Calculated properties

Within HSE, In2AlP2As (P3m1) (-0.8% equibiaxial strain in (0001)) is found to have a lattice constant a of 4.079 Å, a lattice constant c of 20.32 Å, a density of 4.465 g/cm³, a mean distance to the nearest neighbour of 2.478 Å, a shortest distance from P to its first shell of neighbours of 2.357 Å and a longest distance from P to its first shell of neighbours of 2.561 Å.
V2Pt3Zn (P4/mmm) (-1.6% equibiaxial strain in (110)) was studied in r²SCAN, where its lattice constant a equals 2.732 Å, its lattice constant c equals 11.17 Å, its density equals 14.99 g/cm³, its mean distance to the nearest neighbour equals 2.646 Å, its shortest distance from Zn to its first shell of neighbours equals 2.665 Å and its longest distance from Zn to its first shell of neighbours equals 2.732 Å.
Ba3FeSn2O9 (P-3m1) was studied in r²SCAN, where its lattice constant a equals 5.760 Å, its lattice constant c equals 7.068 Å, its density equals 6.943 g/cm³, its mean distance to the nearest neighbour equals 2.177 Å, its shortest distance from O to its first shell of neighbours equals 1.974 Å and its longest distance from O to its first shell of neighbours equals 2.086 Å.
SeO2 (P42/mbc) (at 4.5 GPa) was studied in r2SCAN+D3(BJ), where its lattice constant a equals 7.929 Å, its lattice constant c equals 4.975 Å, its density equals 4.714 g/cm³, its mean distance to the nearest neighbour equals 1.696 Å, its shortest distance from Se to its first shell of neighbours equals 1.645 Å and its longest distance from Se to its first shell of neighbours equals 1.797 Å. In experiments on SeO2 (selenolite, P42/mbc) at ambient pressure, a = 8.37, c = 5.06 Å and the density is 4.162 g/cm³.
Within r²SCAN, Ca3SiO (Imma) (-4.5% equibiaxial strain in (010)) is found to have a lattice constant a of 6.351 Å, a lattice constant b of 9.604 Å, a lattice constant c of 6.375 Å, a density of 2.807 g/cm³, a mean distance to the nearest neighbour of 2.440 Å and a shortest distance from Si to its first shell of neighbours of 3.023 Å. Measurements on Ca3SiO (Imma) find a = 6.67, b = 9.43, c = 6.67 Å (powder X-ray diffraction, on the paper's own axes).
K4TlInCl6 (C2/m) (+1% equibiaxial strain in (010)) was studied in HSE, where its lattice constant a equals 7.900 Å, its lattice constant b equals 13.49 Å, its lattice constant c equals 7.900 Å, its density equals 2.879 g/cm³, its mean distance to the nearest neighbour equals 3.182 Å and its shortest distance from Cl to its first shell of neighbours equals 3.166 Å.
Hf4SnS4Se6 (P3m1) (+2% uniaxial strain along [1-100]) was studied in r2SCAN+rVV10, where its lattice constant a equals 3.766 Å, its lattice constant c equals 30.35 Å, its density equals 6.468 g/cm³, its mean distance to the nearest neighbour equals 2.615 Å, its shortest distance from Hf to its first shell of neighbours equals 2.546 Å and its longest distance from Hf to its first shell of neighbours equals 2.692 Å.
Within HSE, brownmillerite Sr2In2O5 (Ima2) is found to have a lattice constant a of 15.85 Å, a lattice constant b of 6.073 Å, a lattice constant c of 5.846 Å, a density of 5.723 g/cm³, a mean distance to the nearest neighbour of 2.163 Å and a shortest distance from In to its first shell of neighbours of 2.023 Å. In experiments on Sr2In2O5 (Ima2), a = 15.84, b = 6.049, c = 5.81 Å (diffraction, on the paper's own axes).
Within GGA-PBEsol, ordered In0.8Ga0.2P0.6As0.4 (Cm) is found to have a lattice constant a of 21.56 Å, a lattice constant b of 4.152 Å, a lattice constant c of 5.881 Å, a density of 5.059 g/cm³, a mean distance to the nearest neighbour of 2.491 Å and a β of the conventional cell of 105.8 °.
Li14MnCuO9 (P3) was studied in r²SCAN, where its lattice constant a equals 5.746 Å, its lattice constant c equals 7.937 Å, its density equals 2.631 g/cm³, its mean distance to the nearest neighbour equals 1.898 Å, its shortest distance from Li to its first shell of neighbours equals 1.860 Å and its longest distance from Li to its first shell of neighbours equals 2.505 Å.
Within r²SCAN, In4N2PAs (Pmm2) (P = 4.5 GPa) is found to have a lattice constant a of 3.841 Å, a lattice constant b of 7.698 Å, a lattice constant c of 5.374 Å, a density of 6.199 g/cm³, a mean distance to the nearest neighbour of 2.283 Å and a shortest distance from N to its first shell of neighbours of 2.212 Å.
Within rev-vdW-DF2, VTe2 (P63mc) (P = 1 GPa) is found to have a lattice constant a of 3.568 Å, a lattice constant c of 13.26 Å, a density of 6.954 g/cm³, a mean distance to the nearest neighbour of 2.685 Å, a shortest distance from Te to its first shell of neighbours of 2.683 Å and a longest distance from Te to its first shell of neighbours of 2.689 Å.
MgAu2Al (Fm-3m) was studied in r²SCAN, where its lattice constant a equals 6.430 Å, its density equals 11.12 g/cm³ and its mean distance to the nearest neighbour equals 2.784 Å.
Bi2TeO6 (Cmce) (+1% axial strain in the [010] direction) was studied in r²SCAN, where its lattice constant a equals 5.377 Å, its lattice constant b equals 16.81 Å, its lattice constant c equals 5.372 Å, its density equals 8.777 g/cm³, its mean distance to the nearest neighbour equals 2.056 Å and its shortest distance from Te to its first shell of neighbours equals 1.874 Å.
InWN3 (Pmc21) (+2% biaxial strain in the (001) plane) was studied in GGA-PBEsol (remark: doubtful), where its lattice constant a equals 3.641 Å.
Zr3Pt2Si4 (C2/m) (-0.75% equibiaxial strain in (010)) was studied in r²SCAN, where its lattice constant a equals 9.864 Å, its lattice constant b equals 4.075 Å, its lattice constant c equals 7.901 Å, its density equals 8.621 g/cm³, its mean distance to the nearest neighbour equals 2.489 Å and its shortest distance from Pt to its first shell of neighbours equals 2.329 Å.